Computed values

Ga₄O₈Sn (space group C2/m) was studied in DFT (PBE), where its calculated widest band gap in the vicinity of the Fermi level equals 2.111 eV and its calculated HOMO-LUMO gap equals 2.111 eV.
Within HSE06@PBE, niobia (space group Pbam) is found to have a calculated widest band gap in the vicinity of the Fermi level of 4.366 eV and a calculated HOMO-LUMO gap of 4.366 eV. When Nb2O5 (phase not stated) is measured, the band gap is 3.4 eV (approximate).
Within DFT (PBE), Sc4InN5 (space group C2/m) is found to have a calculated widest band gap in the vicinity of the Fermi level of 0.745 eV and a calculated HOMO-LUMO gap of 0.745 eV.
Neutral interstitial Al (Alᵢ) in Al₃As₂Sb (space group P3m1) (calculated in a cell of 48 atoms) was studied in DFT (PBEsol) (remark: doubtful), where its calculated widest band gap in the vicinity of the Fermi level equals 0.552 eV.
Within DFT (PBEsol), aluminium oxide (space group Pnnm) is found to have a calculated widest band gap in the vicinity of the Fermi level of 3.232 eV and a calculated HOMO-LUMO gap of 3.232 eV. Experiment gives Al2O3 (phase not stated) a band gap of 8.85 eV (perpendicular orientation).
A sheet of BiSbTe3 (under +0.8% of biaxial strain in its plane) was studied in DFT (PBEsol), where its calculated widest band gap in the vicinity of the Fermi level equals 0.662 eV and its calculated HOMO-LUMO gap equals 0.662 eV.
magnesium indium selenide (space group R3̄m) was studied in PBE0@PBE, where its calculated widest band gap in the vicinity of the Fermi level equals 1.867 eV and its calculated HOMO-LUMO gap equals 1.867 eV.
Within r²SCANh, full-Heusler AlFe₂Ta (space group Fm3̄m) is found to have a calculated widest band gap in the vicinity of the Fermi level of 1.707 eV and a calculated HOMO-LUMO gap of 1.707 eV.
S-site P (PS) (site 3 of 3) in ordered SnS₁.₅Se₀.₅ (space group P3m1) (1-in-12 replacement) was studied in PBE+D3(BJ) (remark: doubtful: the moment doesn't fit the electron count, so bands are partly filled on this k-mesh), where its calculated widest band gap in the vicinity of the Fermi level equals 0.381 eV and its calculated HOMO-LUMO gap equals 0.000 eV.
ordered ZnS₀.₅Se₀.₅ (space group P3m1) was studied in MS2, where its calculated widest band gap in the vicinity of the Fermi level equals 1.893 eV and its calculated HOMO-LUMO gap equals 1.893 eV.
Ge-site Al (AlGe) in barium hexafluorogermanate (space group R3̄m) (+1.6% (0001) epitaxial strain, dopant fraction 1/4) was studied in r²SCAN+D3(BJ), where its calculated widest band gap in the vicinity of the Fermi level equals 6.319 eV and its calculated HOMO-LUMO gap equals 0.107 eV.
O-site P (PO) in rutile-type silicon dioxide (-3.6% (001) epitaxial strain, dopant fraction 1/16) was studied in DFT-LDA, where its calculated widest band gap in the vicinity of the Fermi level equals 1.533 eV and its calculated HOMO-LUMO gap equals 0.102 eV. Experimentally, undoped SiO2 (P42/mnm) has an optical gap of 8.75 eV (single crystal, 290 K, optical absorption threshold).